| Crystal | Symmetry | Case | Method | Atomic volume [Å³ per atom] | experimental value |
|---|---|---|---|---|---|
| Mn3Ni12Sb | P4/mmm, #123 | - | r2SCAN meta-GGA | 11.6 | - |
| Y6Pd2Zn | Immm, #71 | - | r2SCAN meta-GGA | 26.1 | - |
| La8Hf15Ir16Hg | P-4m2, #115 | spin polarization neglected | r2SCAN meta-GGA | 22.4 | - |
| LaCuCdAs2 | P3m1, #156 | - | r2SCAN+rVV10 | 22.9 | - |
| Li2BaAu3 | Cmcm, #63 | - | DFT (PBEsol) | 21.4 | - |
| CrCu3Si8P12 | P1, #1 | - | r2SCAN meta-GGA | 18.1 | - |
| calcium wolframate (CaWO4) | P2/c, #13 | - | HSE06 hybrid DFT | 12.9 | CaWO4 (I41/a): volume = 13.03 Å³/atom (diffraction) |
| Hf12TiN7 | R-3, #148 | - | r2SCAN meta-GGA | 14.8 | - |
| pyrochlore cadmium pyrotantalate | - | - | r2SCAN+rVV10 | 12.7 | volume = 12.71 Å³/atom (diffraction) |
| SrNiZn | C2/m, #12 | - | r2SCAN meta-GGA | 21.5 | - |
| CoNiSi | Pnma, #62 | - | r2SCAN meta-GGA | 10.6 | - |
| ErPdGa2 | Cmcm, #63 | - | r2SCAN meta-GGA | 17.9 | - |
| K2CeMnO4 | P2/m, #10 | - | r2SCAN+U | 15.5 | - |
| β-dialuminium titanium pentaoxide | Cmcm, #63 | - | r2SCAN meta-GGA | 10.1 | - |
| LaSbO | P21/m, #11 | - | r2SCAN meta-GGA | 23.8 | - |
| VFe3Si2 | C2/m, #12 | - | r2SCAN meta-GGA | 10.8 | - |